When B6O13Zn4 [I-43m] is calculated with r2SCAN+rVV10, the volume is 9.0 Å³ per atom. Experimentally, B6O13Zn4 (I-43m) has a volume of 9.08 Å³/atom (300 K, diffraction).
When the (013) Hf2Sn surface [Pnma] is calculated with r2SCAN+rVV10, the work function φ is 4.13 eV.
When AuSSb [Pca2_1] is calculated with HSE06, the theoretical energy band gap is 0.93 eV.
We ran r²SCAN on Ga4HgSb4Te [R3m] and found that its electronic contribution to the dielectric constant from r2SCAN is 15.82.
When Nb3Sn2Ti3 [R32] is calculated with r2SCAN, Reuss's bound at 300 K, the bulk modulus in the Reuss approximation at T = 300 K from the r2SCAN meta-GGA is 138.1 GPa.
We ran r2SCAN+rVV10 on GaO8Se2Tl [P321] and found that its theoretical energy band gap is 3.38 eV.
We ran time-dependent r2SCAN on Bi3FeO7 [C222_1] and found that its main EELS peak energy (TDDFT) is 20.7 eV.
We ran HSE06 on N3ScY2 [P-3m1] and found that its a-axis lattice thermal conductivity at 300 K (BTE, HSE06) is 12.73 W/m-K, its κ_lat along the b axis at 300 K from the phonon Boltzmann equation in HSE06 is 12.73 W/m-K, its component of the lattice thermal conductivity tensor along c at 300 K (DFT-HSE06, BTE) is 11.95 W/m-K, its Λ at κ_cum/κL = 0.5 (HSE06 phonon BTE, 300 K) is 22.2 nm, its HSE06-BTE average κ_lat at 300 K with no isotope scattering is 12.47 W/m-K and its relative contribution of four-phonon processes to the scattering of heat-carrying modes at 300 K, from the Boltzmann transport equation with HSE06 is 8.7 %.
When Ba2S3 [C2/c] is calculated with r²SCAN, the heat of formation is -1.90 eV atom⁻¹.
We ran PBEsol+DMFT at 600 K with no U on the anions on Mn2O8V3 [Pca2_1] (double counting: following, bands: pbesol, kelvin: 600, wavelength: 633) (remark: as a metal, which may be false) and found that its energy gap of the paramagnetic state in the DFT+DMFT calculation of optical properties is 0.0 eV, its 633 nm optical reflectivity within DMFT is 16 %, its α(633 nm) from DMFT is 11.3 per μm, its optical spectral weight ratio SW_DMFT/SW_band (0.5 eV cutoff) is 19 %, its solar absorptivity of the planar metal surface from dynamical mean-field theory is 80 % and its daylight transmittance of a 10 nm film of the metal from dynamical mean-field theory is 76 %.
We ran r²SCAN on CeLiO3Rb [Cmcm] and found that its total magnetic moment per atom is 0.00 μB per atom.
We ran r²SCAN on B2CrMo2 [P4/mbm] and found that its theoretical energy band gap is 0.00 eV.
We ran r2SCAN+U on ilmenite-type ZnSnO3 [R-3] and found that its heat of formation is -1.81 eV atom⁻¹.
When ordered MgGe0.5Si0.5N2 [I-4] is calculated with r2SCAN, without spin-orbit coupling, over all directions, the average electron effective mass is 0.38 mₑ.
We ran r2SCAN with the gap of HSE06, with independent particles on ordered MgTe0.25Se0.75 [R3m] and found that its imaginary part of the film's refractive index at 193 nm is 1.82 and its refractive index n of the film at 193 nm is 2.10.
When chalcopyrite LiInTe2 [I-42d] (temperature: 300, mass of: Li, mass: 107.9) is calculated with Boltzmann equation in r2SCAN+rVV10, with Li's mass set to 107.9, the relative coherence contribution to the lattice thermal conductivity at 300 K (BTE, r2SCAN, one element's mass changed) is 2.95 %, the Γ_4ph/Γ_total of heat-carrying phonons at 300 K (r2SCAN, BTE, mass of one element changed) is 19.7 %, the phonon mean free path at 50% cumulative lattice thermal conductivity at 300 K (BTE, r2SCAN, one element's mass changed) is 72.9 nm, the lattice thermal conductivity along the a axis at 300 K from the Boltzmann transport equation in r2SCAN with the atomic mass of one element changed is 2.35 W/m-K, the κL along b at 300 K (r2SCAN, phonon BTE, modified mass for one element) is 2.35 W/m-K and the c-axis lattice thermal conductivity at 300 K from the Boltzmann transport equation in r2SCAN with the atomic mass of one element altered is 3.01 W/m-K.